Computed values

cubic ordered Mg₀.₇₅Cd₀.₂₅O (Pm-3m, cubic) ((110) biaxial strain, ε = +2%) was studied in PET-OMAD-S (machine-learned potential), where its mean atomic volume equals 10.9 A^3/atom. Within DFT-LDA, tetragonal ZrWO₅ (I4mm, tetragonal) (under an applied pressure of 7.5 GPa) is found to have a mean atomic volume of 18.2 A^3/atom. Within PET-MAD-S 1.6+D3(BJ) (machine-learned potential), GaSb is found to have a mean atomic volume of 28.4 A^3/atom. Within DFT (PBE), orthorhombic Ti₂MoN₃ (Immm, orthorhombic) is found to have a mean atomic volume of 9.8 A^3/atom. rhombohedral GaBAsSb (R3m, rhombohedral) was studied in DFT-LDA, where its mean atomic volume equals 19.1 A^3/atom. Within DFT-LDA, orthorhombic CdSnAs₂ (Aem2, orthorhombic) is found to have a mean atomic volume of 27.3 A^3/atom. 4H-ZnS (P6₃mc, hexagonal) was studied in RPBE, where its mean atomic volume equals 20.8 A^3/atom. Measurements on it find a volume of 19.81 Å³/atom (4-layer polytype, diffraction). MoWO5 (I4mm) was studied in MACE-MPA-0 (machine-learned potential), where its mean atomic volume equals 18.8 A^3/atom. orthorhombic BiNbO₄ (Pnna, orthorhombic) was studied in MACE-MPA-0+D3(BJ) (machine-learned potential), where its mean atomic volume equals 14.2 A^3/atom. In the lab, BiNbO4 (Pnna) shows a volume of 13.83 Å³/atom (diffraction). Within MACE-MPA-0 (machine-learned potential), BiTaO4 (P-1) (at 5 GPa) is found to have a mean atomic volume of 13.4 A^3/atom. In the lab, BiTaO4 (Pnna) at ambient pressure shows a volume of 13.72 Å³/atom (diffraction). Within PET-MAD-S 1.6 (machine-learned potential), monoclinic Ta₂WMo₂ (C2/m, monoclinic) ((001) biaxial strain, ε = +0.5%) is found to have a mean atomic volume of 16.7 A^3/atom. Co2ZrSnH6 (Amm2) (spins ferromagnetic) was studied in DFT (PBE), where its mean atomic volume equals 8.8 A^3/atom. trigonal ZrNb₂MoN₄ (P-3m1, trigonal) ((11-20) biaxial strain, ε = +1%) was studied in PET-OMAD-S (machine-learned potential), where its mean atomic volume equals 10.9 A^3/atom. MnSO4 (Cmcm) (spins alternating (001) planes) was studied in DFT (PBEsol), where its mean atomic volume equals 12.0 A^3/atom. When MnSO4 (Cmcm) is measured, the volume is 12.09 Å³/atom (diffraction). Within DFT (PBE), cubic Ti₃AlC (Pm-3m, cubic) is found to have a mean atomic volume of 14.6 A^3/atom. ZrHg3 (Pm-3m) was studied in MACE-MPA-0 (machine-learned potential), where its mean atomic volume equals 22.1 A^3/atom. When it is measured, the volume is 20.79 Å³/atom (diffraction). orthorhombic Y₃In₅N₈ (Cmm2, orthorhombic) was studied in DFT-LDA, where its mean atomic volume equals 12.9 A^3/atom. Within DFT (PBEsol), orthorhombic NaBiS₂ (Fddd, orthorhombic) is found to have a mean atomic volume of 22.9 A^3/atom. Within DFT (PBE), hexagonal ordered Cs₀.₅Li₀.₅Te (P6₃/mmc, hexagonal) is found to have a mean atomic volume of 41.6 A^3/atom. trigonal SnCd₂Se₂Te (P3m1, trigonal) (under an applied pressure of 4.5 GPa) was studied in DFT-LDA, where its mean atomic volume equals 23.2 A^3/atom. CuAu-type In₀.₅Ga₀.₅As was studied in SevenNet-0 (machine-learned potential), where its mean atomic volume equals 26.7 A^3/atom. Within BLYP, rutile-type SiO₂ is found to have a mean atomic volume of 8.3 A^3/atom. Experiment gives it a volume of 7.76 Å³/atom (diffraction). RbCdGeAs2 (P-1) (-3.6% uniaxial strain along [100]) was studied in DFT (PBE), where its mean atomic volume equals 28.7 A^3/atom. Experimentally, unstrained RbCdGeAs2 (P-1) has a volume of 27.30 Å³/atom (173 K, diffraction). Sc2ZnPb (P4/mmm) was studied in DFT (PBE), where its mean atomic volume equals 21.5 A^3/atom.